First-principles data

* cubic Cu3N, biaxially strained by +1.5% in the (001) plane: PBEsol+U (remark: without LO-TO splitting) highest zone-center phonon 706 cm⁻¹; vs observed: Cu3N (cubic anti-ReO3, Pm-3m): highest zone-centre phonon = 629.1 cm⁻¹ (film, FTIR reflectivity and transmissivity)
* Mg6TeS5 (Cm): rVV10 lowest optical phonon at the zone centre (negative if imaginary) 81.82 cm⁻¹
* Co2NiPt3Cu6 (C2/m): SevenNet-0 (machine-learned potential) bulk modulus 183 GPa
* PdO2F (C2221): DFT-r2SCAN density 5.682 g/cm³, mean distance to the nearest neighbour 1.672 Å, lattice constant b 6.444 Å, lattice constant c 5.064 Å, mean distance from the Pd site to its 4 nearest neighbours 2.027 Å